Computed values

zinc-blende gallium phosphide in F-43m, neutral Ga on the P site, 32-site supercell, μ_Ga at the Ga-rich limit by RPBE (remark: doubtful: it includes the strain energy of another functional's geometry) → E_form 2.22 eV
ordered Hf0.75Ti0.25S2 in P2/m, sheet, 1-layer by PBE+D3(BJ) → cleavage energy Ecl 0.42 J/m^2
InAlN2 in I-42d, Ga substituting for Al, 1 in 10 by PBEsol → computed maximum gap around the Fermi energy 1.272 eV, computed energy gap between occupied and unoccupied states 1.272 eV; vs experiment: Al0.5In0.5N (alloy, wurtzite, P63mc): optical gap 2.56 eV (film, sputtered on sapphire, degenerate n-type 10^20-10^21 cm-3, Burstein-Moss shifted)
MgSn2O5 in Cmcm by LDA → ΔEf -2.22 eV atom⁻¹
In2AlAs3 in I-4m2, Si-on-As substitution (next to 2 Al and 2 In), 1 out of 15 by PBE+D3 → computed maximum gap around the Fermi energy 0.485 eV, computed energy gap between occupied and unoccupied states 0.000 eV
MoTe4Br in P-1, Cl-on-Te substitution (site 3 of 4), 1 out of 16 by vdW-DF2 (remark: doubtful) → cell spin magnetic moment 1 μ_B
Al4GeO8(001) slab in C2/m, 15.2-Å-thick slab by r2SCAN → computed smallest valence-to-conduction band gap at the same k-point 2.473 eV
WMoS2Se2, sheet by r2SCAN (remark: doubtful) → E_vac − E_CBM 4.45 eV
corundum-type indium oxide(0001) slab, 7.4-Å-thick slab by RPBE → valence band maximum below the vacuum level 6.55 eV; vs experiment: In2O3 (Ia-3): ionisation energy 8.15 eV
ordered GeTe0.5Se0.5 in Pmc2_1, sheet, 1-layer by rev-vdW-DF2 → valence band maximum below the vacuum level 4.50 eV
ordered HgTe0.5Se0.5 in P-4m2 by Stillinger-Weber (force field) → GH 16.10 GPa, VRH-averaged elastic modulus E 43.29 GPa, energy of mixing ΔE_mix (reference states: HgTe and HgSe, both in space group F-43m) 8.210 meV per atom, Voigt-Reuss-Hill Poisson ratio ν_VRH 0.345, longitudinal wave velocity of the polycrystalline aggregate 2.881 km/s, transverse acoustic velocity vT in polycrystalline form 1.403 km/s
SnSb2Te4 in R-3m, sheet, N = 2 layers by PBEsol → E_vac − E_CBM 4.45 eV
WMoReS6 in Cm, sheet, 1 layer by r²SCAN+D3(BJ) → ΔEf -0.72 eV atom⁻¹
α-quartz GeO2 in P3121, (0001) surface, 7.7 Å film by LDA → E_vac − E_CBM 6.02 eV
GaPSe4(100) slab in I-4, 6.0-Å-thick slab by PBE → surface formation energy 0.26 J/m^2
Te2GeO6 in P2_1/c by PBEsol → shortest interatomic distance d_min 1.890 Å
diamond cubic silicon(110) slab in Fd-3m, slab thickness 9.6 Å, H-passivated by PBE → surface energy referenced to the bulk and molecular H2 0.141 J/m^2
ZrN, (10-10) film, about 8 Å thick, with W for the outermost Zr by PBEsol → near-Fermi-level density of states (DOS, window half-width ≈ 0.2 eV) 0.631 states/eV per atom
wurtzite cadmium selenide(10-10) slab in P6_3mc, 7.4-Å-thick slab by HSE06@PBE → E_vac − E_CBM 4.09 eV; vs experiment: CdSe (wurtzite, P63mc): electron affinity 4.95 eV (300 K)
laffittite (AgHgAsS3) by PET-OMat-S (machine-learned potential) → atomic volume 23.6 A^3/atom; vs experiment: volume 21.86 Å³/atom (diffraction)
PbSi5C6 in P31m by HSE06@PBE → computed E_gap 2.99 eV
BaNi2Bi2O8 in R-3 by PBE → magnetic moment 0.13 μB/atom
Ru2PtCoAl2(110) slab in P4mm, 8.2-Å-thick slab by PET-OMat-S (machine-learned potential) → surface formation energy 1.81 J/m^2
GeSi2 in P3m1, As substituting for Si (next to 4 Si), 1 in 36 by PBEsol → lattice parameter a 3.899 Å, c 9.498 Å, mean dopant-site bond length (CN = 4) 2.443 Å, change in average atomic volume 0.028 %